With GGA-PBEsol, we obtain for monoclinic Cs4Sb3Br3 (Cm, no. 8) a mean first-shell distance at the Cs site of 3.909 Å.
Calculations on cubic Co3NiTi4 (Im-3m, no. 229) with GGA-PBE yield a density of 6.634 g/cm3, an average nearest-neighbour interatomic distance of 2.589 Å, a lattice parameter a of 5.979 Å and an average Ti-site bond length (8 nearest neighbors) of 2.589 Å.
With EAM (force field), we obtain for W2AuAl5 (P4/mmm) a volume of 17.0 Å³/atom.
With GGA-PBEsol, we obtain for trigonal HgZnTe2 (P3m1, no. 156) (+0.5% axial strain in the [0001] direction) a volume of 31.3 Å³/atom.
With LDA+U, we obtain for a 2D form of manganous iodide (remark: without LO-TO splitting) a maximum zone-center phonon frequency (no LO-TO splitting) of 206 1/cm.
With GGA-PBE, we obtain for zinc-blende carborundum a volume of 10.5 Å³/atom. Measurements on it find a volume of 10.35 Å³/atom (diffraction).
With r²SCAN, we obtain for B2 TiRu (-1.2% axial strain in the [110] direction) a near-Fermi-level density of states (DOS, window half-width ≈ 0.2 eV) of 0.223 states/eV per atom, a Fermi-surface average of v_F of 7.498 10⁵ m/s, an energy difference ΔE with respect to the unstrained lattice of 1.988 meV atom⁻¹ and a longitudinal stress in uniaxial tension (+) or compression (−) of -3.264 GPa.
Calculations on rhombohedral Mg2Zn3O5 (R-3m, no. 166) (at 9 GPa) with GGA-PBE yield an electron effective mass m* of 0.27 m0.
With GGA-PBE, we obtain for orthorhombic IrCo5 (Amm2, no. 38) a maximum first-shell bond length around iridium of 2.591 Å.
With r²SCAN, we obtain for orthorhombic CdVO3 (Cmmm, no. 65) an electron effective mass m* of 0.89 m0.
With GGA-PBEsol, we obtain for rhombohedral MgZnSe2 (R3m, no. 160) a θ_D from the mean sound velocity of 249.5 K.
Calculations on Sn2Ge5C (P3m1) with GGA-PBE yield an elastic constant C33 of 145.7 GPa, an elastic constant C44 of 31.80 GPa, a ν_VRH of 0.232, an estimated Vickers hardness (empirical correlation) of 5.719 GPa, a polycrystalline longitudinal elastic wave velocity v_l of 4.523 km s⁻¹ and a transverse acoustic velocity v_T in polycrystalline form of 2.671 km s⁻¹.